DFT results

When GeSi5N8 in Pm (+3% biaxial strain in the (001) plane) is calculated with GFN1-xTB (tight binding), the hole effective mass m<sub>h</sub>* harmonically averaged over directions is 1.804 m0, the energy difference ΔE with respect to the unstrained lattice is 20.09 meV per atom and the average in-plane stress (σ<sub>xx</sub> + σ<sub>yy</sub>)/2 (tensile > 0) is 9.034 GPa. When Cs3HBr2 in P-6m2 is calculated with HSE03, the calculated direct band gap is 3.741 eV. When rhombohedral NaAgTaNbO<sub>6</sub> in R3 is calculated with MACE-MPA-0 (machine-learned potential), the atomic volume is 14 Å3/atom. When monoclinic ordered Sn<sub>0.75</sub>Ge<sub>0.25</sub>O<sub>2</sub> in C2/m (uniaxial strain ε = -1.6% along [010]) is calculated with PBE0@PBE, the calculated direct band gap is 3.553 eV. When rhombohedral Pb<sub>2</sub>ZrTiO<sub>6</sub> in R3m is calculated with r2SCAN (remark: doubtful: it includes the strain energy of another functional's geometry), the formation energy is -2.7 eV atom⁻¹. We ran PBE on tetragonal CoPd<sub>6</sub>Si in P4/mmm and found that its DOS within ~0.4 eV of E<sub>F</sub> is 1.003 states/eV per atom and its maximum site-projected spin moment is 2.118 μB. When 3C-SiC is calculated with LDA, the calculated direct band gap is 4.490 eV. When SiC (F-43m) is measured, the smallest direct gap is 6.0 eV (cubic, 300 K). We ran PBE on γ-Ge<sub>3</sub>N<sub>4</sub> in Fd-3m and found that its calculated bandgap energy is 1.9 eV. We ran rSCAN on orthorhombic TaVCN in Pmm2 (uniaxial strain ε = -1.5% along [100]) and found that its DOS within ~0.2 eV of E<sub>F</sub> is 0.636 states/eV per atom. We ran PET-MAD-S 1.6 (machine-learned potential) on hexagonal Li<sub>2</sub>InAs in P6<sub>3</sub>/mmc (at p = 2 GPa) and found that its atomic volume is 21 Å3/atom. When orthorhombic Ni<sub>3</sub>Ag<sub>3</sub>Sn<sub>2</sub> in Pmm2 is calculated with PBEsol, the DOS within ~0.2 eV of E<sub>F</sub> is 0.602 states/eV per atom. We ran HSE06@PBE on γ-Si<sub>3</sub>N<sub>4</sub> in Fd-3m and found that its calculated bandgap energy is 4.7 eV. As measured, it has a band gap of 4.8 eV (cubic spinel, powder, soft X-ray absorption and emission spectroscopy). When monoclinic ScAlO<sub>3</sub> in C2/c is calculated with r2SCAN, the smallest separation between any aluminum atom and another atom is 1.869 Å. We ran rev-vdW-DF2 on hexagonal BN in P-6m2 ((0001)-plane biaxial strain: -3%) and found that its lattice parameter a is 2.435 Å, its cell parameter along the c axis is 6.464 Å, its volumetric mass density is 2.483 g/cc, its mean NN distance is 1.406 Å, its shortest B–neighbor distance in the first coordination shell is 1.406 Å and its d<sub>max</sub> from B to its first coordination shell is 1.406 Å. In the lab, unstrained BN (zincblende, F-43m) shows a density of 3.45 g/cm³ (experimental, not X-ray). In the lab, unstrained BN (α, hexagonal, P-6m2) shows a = 2.504, c = 6.661 Å. When orthorhombic NaLiTa<sub>2</sub>O<sub>6</sub> in Cmmm is calculated with PBE, the formation energy is -2.6 eV atom⁻¹. When tetragonal La<sub>2</sub>FeScO<sub>6</sub> in P4/mmm is calculated with LDA, the DOS within ~0.2 eV of E<sub>F</sub> is 0.362 states/eV per atom, the spin polarisation near the Fermi level is -78.62 % and the maximum site-projected spin moment is 2.009 μB. When Ba3LaCrO6 in R-3c is calculated with PBE+U, the lattice parameter a is 10.41 Å and the cell parameter along the c axis is 12.03 Å. We ran PBE on hexagonal Ti<sub>2</sub>MoAlC<sub>2</sub> in P6<sub>3</sub>mc and found that its atomic volume is 12 Å3/atom. We ran PET-OMat-S (machine-learned potential) on cubic ordered Sn<sub>0.5</sub>Ge<sub>0.5</sub> in F-43m and found that its bulk modulus B<sub>0</sub> is 43 GPa. When trigonal CuGaO<sub>2</sub> in P3m1 is calculated with LDA (remark: doubtful: it relaxed to a cell whose proportions differ from the given one's by over 8%), the atomic volume is 11 Å3/atom. In the lab, CuGaO2 (R-3m) shows a volume of 11.32 Å³/atom (diffraction). We ran rigid-ion Morse (force field) on rhombohedral BaTiO<sub>3</sub> in R3m ((0001)-plane biaxial strain: -1.2%) (remark: doubtful) and found that its minimum optical phonon frequency ω<sub>min</sub> at the Γ point (imaginary modes negative) is 190.6 cm^-1. We ran r2SCAN on orthorhombic La<sub>2</sub>NiO<sub>4</sub> in Fmmm and found that its lattice parameter a is 5.476 Å, its unit-cell edge length b is 5.478 Å, its cell parameter along the c axis is 12.49 Å, its volumetric mass density is 7.099 g/cc and its mean NN distance is 2.129 Å. Measurements on it find a density of 7.02 g/cm³ (powder, 298 K, from literature cell parameters, X-ray density). We ran r2SCAN on Sr2TiRuO6 in P4/mmm and found that its magnetization M is 0.2 μB per atom. When tetragonal Ca<sub>2</sub>HfZrO<sub>6</sub> in P4/mmm (at p = 10 GPa) is calculated with PBE, the atomic volume is 13 Å3/atom.